Crystal, Symmetry, experimental value, Method, Remark, Atomic volume [A^3/atom]
triclinic SnRbTe2S, "P-1, no. 2", -, DFT (r2SCAN), -, 38
cubic BiCu3S4, "P-43m, no. 215", -, DFT-PBEsol, -, 20
orthorhombic Sr2RbCsCl6, "Cmmm, no. 65", -, hybrid DFT (HSE06), -, 35
orthorhombic Ga3Hf, "Fmmm, no. 69", Ga3Hf (I4/mmm): volume 17.01 Å³/atom (diffraction), DFT (LDA), -, 16
monoclinic AsSe2, "C2/m, no. 12", -, r2SCAN+rVV10, -, 26
orthorhombic Sc3P, "Pnma, no. 62", -, DFT (r2SCAN), -, 21
monoclinic Al3InP2As2, "Cm, no. 8", -, DFT-PBEsol, -, 23
monoclinic Zn3BPO7, "Cm, no. 8", volume 10.90 Å³/atom (diffraction), DFT (r2SCAN), -, 11
wolframite-type ScTaO4, P2/c, -, MACE-MPA-0 (machine-learned potential), -, 12
monoclinic CoFe2Mn2, "Cm, no. 8", -, DFT-PBEsol, -, 10
tetragonal PbClI, "P4/nmm, no. 129", -, DFT (r2SCAN), -, 31
rhombohedral NiPt2Si4, "R-3m, no. 166", -, r2SCAN+rVV10, -, 15
tetragonal Ga3ZnCa, "I4mm, no. 107", -, r2SCAN+SOC, -, 19
monoclinic Zr2Te5S, "Pm, no. 6", -, rev-vdW-DF2, -, 28
Sr2Ta2O7, Cmcm, Sr2Ta2O7 (Cmc21): volume 13.84 Å³/atom (diffraction), DFT-PBEsol, -, 14
orthorhombic TiBaO3, "Amm2, no. 38", volume 12.87 Å³/atom (diffraction), rigid-ion Morse (force field), doubtful, 13
AgAl, Pm-3m, AgAl (R-3m): volume 17.18 Å³/atom (diffraction), EAM (force field), -, 18
WRu3Si2, P4/mmm, -, DFT-PBEsol, -, 13
orthorhombic Cd2MgSe2Te, "Cmc2_1, no. 36", -, MACE-MPA-0 (machine-learned potential), -, 31
hexagonal IrMgGe, "P-62m, no. 189", -, SevenNet-0 (machine-learned potential), -, 16
Sc4Ir2In, C2/m, -, DFT (r2SCAN), -, 20
chalcopyrite ZnSiAs2, -, -, DFT (r2SCAN), -, 21
monoclinic Sb2Te2Se3, "C2/m, no. 12", -, PBEsol+D3, -, 28
chalcopyrite CdSnP2, I-42d, -, optB88-vdW, -, 27